Ti4AuInC2 in P-6m2, #187 by DFT (r2SCAN) -> unit-cell parameter a 3.098 angstrom, cell parameter along the c axis 13.89 angstrom, mass density 7.587 g/cc, mean NN distance 2.323 angstrom
Nb5Ni in Cmmm, #65, under biaxial strain of +1% in the (001) plane by DFT (r2SCAN) -> unit-cell parameter a 4.617 angstrom, lattice constant b 13.45 angstrom, cell parameter along the c axis 3.271 angstrom, mass density 8.554 g/cc, mean NN distance 2.732 angstrom, shortest bond length from Ni to its first coordination sphere 2.729 angstrom
Cu3Au-type TiIr3, at 2 GPa by DFT (r2SCAN) -> unit-cell parameter a 3.843 angstrom, mass density 18.27 g/cc, mean NN distance 2.717 angstrom, avg. NN distance at the Ti site (12 neighbors) 2.717 angstrom [experiment: TiIr3 (AuCu3 type, Pm-3m) at ambient pressure: a = 3.85 Å]
BaCaPd2Al4 in Amm2 by DFT (r2SCAN) -> unit-cell parameter a 7.467 angstrom, lattice constant b 4.261 angstrom, mass density 4.574 g/cc, mean NN distance 2.673 angstrom
K2Li4LaAcAs4 in C2/m, #12, under biaxial strain of +1% in the (001) plane by DFT (r2SCAN) -> unit-cell parameter a 19.27 angstrom, lattice constant b 4.536 angstrom, cell parameter along the c axis 7.769 angstrom, mass density 4.142 g/cc, mean NN distance 2.831 angstrom, shortest bond length from La to its first coordination sphere 3.181 angstrom
LaBiAl2O6 in Imm2 by DFT (r2SCAN) -> unit-cell parameter a 5.377 angstrom, lattice constant b 7.542 angstrom, cell parameter along the c axis 5.424 angstrom, mass density 7.518 g/cc, mean NN distance 1.984 angstrom
Y5InN6 in P2/m, +1.6% biaxial strain in the (010) plane by hybrid DFT (HSE06) -> unit-cell parameter a 6.035 angstrom, lattice constant b 3.403 angstrom, cell parameter along the c axis 8.498 angstrom, mass density 6.121 g/cc, mean NN distance 2.416 angstrom, shortest bond length from Y to its first coordination sphere 2.413 angstrom
AlSiS in R-3m, #166, under biaxial strain of -0.75% in the (0001) plane by r2SCAN+D3(BJ) -> unit-cell parameter a 3.661 angstrom, cell parameter along the c axis 32.61 angstrom, mass density 2.294 g/cc, mean NN distance 2.313 angstrom, shortest bond length from Al to its first coordination sphere 2.326 angstrom, largest Al–ligand distance in the first coordination shell 2.419 angstrom
LiYS2 in I4_1/amd, #141, under biaxial strain of -1.6% in the (001) plane by DFT (r2SCAN) -> unit-cell parameter a 5.343 angstrom, cell parameter along the c axis 11.34 angstrom, mass density 3.282 g/cc, mean NN distance 2.673 angstrom, shortest bond length from Li to its first coordination sphere 2.673 angstrom, largest Li–ligand distance in the first coordination shell 2.931 angstrom
ordered W0.5Mo0.5Ge0.25Si1.75 in P4mm, #99 by DFT (r2SCAN) -> unit-cell parameter a 3.221 angstrom, cell parameter along the c axis 15.72 angstrom, mass density 8.437 g/cc, mean NN distance 2.589 angstrom
HfTiSe2Te2 in P3m1, +1% biaxial strain in the (0001) plane by r2SCAN+rVV10 -> unit-cell parameter a 3.805 angstrom, cell parameter along the c axis 12.88 angstrom, mass density 6.577 g/cc, mean NN distance 2.688 angstrom, shortest bond length from Te to its first coordination sphere 2.817 angstrom, largest Te–ligand distance in the first coordination shell 2.875 angstrom
CsInF2Cl2 in P4/mmm, #123 by hybrid DFT (HSE06) -> unit-cell parameter a 4.259 angstrom, cell parameter along the c axis 8.521 angstrom, mass density 3.832 g/cc, mean NN distance 2.469 angstrom
CrF6 in R-3, at 4 GPa by r2SCAN+rVV10 -> unit-cell parameter a 4.525 angstrom, mass density 3.741 g/cc, mean NN distance 1.722 angstrom, shortest bond length from Cr to its first coordination sphere 1.722 angstrom, largest Cr–ligand distance in the first coordination shell 1.722 angstrom
ordered Cd0.2Zn0.8O in R3m, #160 by hybrid DFT (HSE06) -> unit-cell parameter a 3.291 angstrom, cell parameter along the c axis 40.69 angstrom, mass density 5.923 g/cc, mean NN distance 1.987 angstrom, shortest bond length from O to its first coordination sphere 1.954 angstrom, largest O–ligand distance in the first coordination shell 2.202 angstrom
CrMn2Pt in P4/mmm, #123 by DFT (PBEsol) (remark: doubtful) -> unit-cell parameter a 3.693 angstrom, cell parameter along the c axis 3.608 angstrom, mass density 12.04 g/cc, mean NN distance 2.582 angstrom
VCo3S4 in P-43m, #215 by DFT (r2SCAN) -> unit-cell parameter a 5.100 angstrom, mass density 4.457 g/cc, mean NN distance 2.200 angstrom
L12 Fe3Ge, -1% strain applied along the [111] axis by DFT (r2SCAN) -> unit-cell parameter a 3.659 angstrom, mass density 8.141 g/cc, mean NN distance 2.577 angstrom, shortest bond length from Ge to its first coordination sphere 2.577 angstrom, largest Ge–ligand distance in the first coordination shell 2.598 angstrom, avg. transverse strain ε_T 0.221 % [experiment: unstrained Fe3Ge (cubic L1_2 (ε1), Pm-3m): a = 3.66 Å]
ordered CdSe0.4Te0.6 in R3m, #160 by DFT (r2SCAN) -> unit-cell parameter a 4.520 angstrom, cell parameter along the c axis 55.28 angstrom, mass density 5.617 g/cc, mean NN distance 2.739 angstrom
MgHgSn2As3P in P1, +0.75% biaxial strain in the (001) plane by DFT (r2SCAN) -> unit-cell parameter a 6.089 angstrom, lattice constant b 6.133 angstrom, cell parameter along the c axis 7.285 angstrom, mass density 5.428 g/cc, mean NN distance 2.576 angstrom, shortest bond length from Mg to its first coordination sphere 2.550 angstrom
InSbTe3 in Cm, #8 by rVV10 -> unit-cell parameter a 7.587 angstrom, lattice constant b 4.391 angstrom, cell parameter along the c axis 10.33 angstrom, mass density 6.173 g/cc, mean NN distance 3.035 angstrom, average distance d_avg from Te to the 3 nearest atoms 3.069 angstrom
Sc2S3 in C2/c, #15 by DFT (r2SCAN) -> unit-cell parameter a 6.485 angstrom, lattice constant b 10.96 angstrom, cell parameter along the c axis 6.361 angstrom, mass density 2.907 g/cc, mean NN distance 2.541 angstrom, interaxial angle β in the conventional cell 109.9 deg [experiment: Sc2S3 (Fddd): density = 2.91 g/cm³]
stannite Cu2CdGeTe4 by DFT (r2SCAN) -> unit-cell parameter a 6.182 angstrom, cell parameter along the c axis 12.00 angstrom, mass density 5.958 g/cc, mean NN distance 2.614 angstrom, average distance d_avg from Cu to the 4 nearest atoms 2.572 angstrom [experiment: a = 6.114 Å (tetragonal, XRD), density = 6.05 g/cm³ (tetragonal)]
SrBeSbH in P3m1 by DFT (r2SCAN) -> unit-cell parameter a 4.238 angstrom, cell parameter along the c axis 4.930 angstrom, mass density 4.750 g/cc, mean NN distance 1.983 angstrom
Cd3Zn3S2Te4 in Cm, #8, under biaxial strain of +1.5% in the (001) plane by hybrid DFT (HSE06) -> unit-cell parameter a 22.90 angstrom, lattice constant b 4.379 angstrom, cell parameter along the c axis 7.020 angstrom, mass density 5.228 g/cc, mean NN distance 2.565 angstrom, shortest bond length from S to its first coordination sphere 2.378 angstrom
Sn3Se4Te2 in P3m1, #156 by r2SCAN+D3(BJ) -> unit-cell parameter a 3.918 angstrom, cell parameter along the c axis 19.17 angstrom, mass density 6.042 g/cc, mean NN distance 2.778 angstrom, shortest bond length from Sn to its first coordination sphere 2.737 angstrom, largest Sn–ligand distance in the first coordination shell 2.900 angstrom
ordered Mg0.5Cd0.5S in P3m1, #156, -1% strain applied along the [1-100] axis by DFT (r2SCAN) -> unit-cell parameter a 4.065 angstrom, cell parameter along the c axis 6.643 angstrom, mass density 3.483 g/cc, mean NN distance 2.472 angstrom, shortest bond length from Mg to its first coordination sphere 2.448 angstrom, largest Mg–ligand distance in the first coordination shell 2.467 angstrom
Li3ClI2 in Imm2, #44 by DFT (r2SCAN) -> unit-cell parameter a 4.340 angstrom, lattice constant b 13.07 angstrom, cell parameter along the c axis 5.990 angstrom, mass density 3.031 g/cc, mean NN distance 2.515 angstrom, shortest bond length from Li to its first coordination sphere 2.375 angstrom
LiCuS in F-43m by hybrid DFT (HSE06) -> unit-cell parameter a 5.559 angstrom, mass density 3.965 g/cc, mean NN distance 2.407 angstrom
Sr2Sb2O7 weberite, under biaxial strain of -1.6% in the (001) plane by DFT (r2SCAN) -> unit-cell parameter a 7.363 angstrom, lattice constant b 10.23 angstrom, cell parameter along the c axis 7.796 angstrom, mass density 6.001 g/cc, mean NN distance 2.046 angstrom, shortest bond length from O to its first coordination sphere 1.934 angstrom [experiment: Sr2Sb2O7 (Imma): a = 7.456, b = 10.371, c = 7.686 Å (powder, on the paper's own axes)]
TiPt2Ga in P6_3/mmc, #194 by DFT (r2SCAN) -> unit-cell parameter a 4.211 angstrom, cell parameter along the c axis 8.334 angstrom, mass density 13.18 g/cc, mean NN distance 2.600 angstrom
BaMg2As2 in I4/mmm by DFT (r2SCAN) -> unit-cell parameter a 4.329 angstrom, cell parameter along the c axis 13.79 angstrom, mass density 4.317 g/cc, mean NN distance 2.851 angstrom, minimum pair distance r_min around Mg sites 2.665 angstrom
BaSrPdAg in Amm2, #38, under biaxial strain of +2% in the (001) plane by DFT (r2SCAN) -> unit-cell parameter a 4.868 angstrom, lattice constant b 4.529 angstrom, cell parameter along the c axis 11.59 angstrom, mass density 5.710 g/cc, mean NN distance 3.080 angstrom, shortest bond length from Sr to its first coordination sphere 3.237 angstrom